Computed values

Calculations on Ge5Si in P3m1, No. 156 ((0001) biaxial strain, ε = -1%) with Tersoff (force field) yield a mean atomic volume of 21.8 Å^3/atom.
With PET-OMAD-S (machine-learned potential), we obtain for SnWO5 (tin tungsten oxide) in Pmn21, No. 31 (external pressure of 6 GPa) a mean atomic volume of 13.6 Å^3/atom.
Calculations on AgZn intermetallic in Fd-3m, No. 227 with DFT-PBEsol yield a mean atomic volume of 15.4 Å^3/atom. Experiment gives AgZn (Pm-3m) a volume of 15.72 Å³/atom (diffraction).
Calculations on Sn3PtS7Se in R3m (-0.5% uniaxial strain along [0001]) with PET-OMAD-S (machine-learned potential) yield a mean atomic volume of 22.8 Å^3/atom.
Calculations on W3MoSe8 (tungsten molybdenum selenide) in Imm2, No. 44 ((010) biaxial strain, ε = -1.6%) with PBE+D3(BJ) yield a mean atomic volume of 19.3 Å^3/atom.
Calculations on trigonal Se in P3221 (at 2 GPa) with PBE+D3(BJ) yield a mean atomic volume of 22.8 Å^3/atom. When Se (P3121) at ambient pressure is measured, the volume is 26.10 Å³/atom (diffraction).
With rev-vdW-DF2, we obtain for Sn2Sb2Te5 in R3m a mean atomic volume of 33.3 Å^3/atom.
With DFT-PBE, we obtain for YInN2 (yttrium indium nitride) in P4/nmm, No. 129 (under uniaxial strain of -1.6% in the [110] direction) a mean atomic volume of 13.8 Å^3/atom.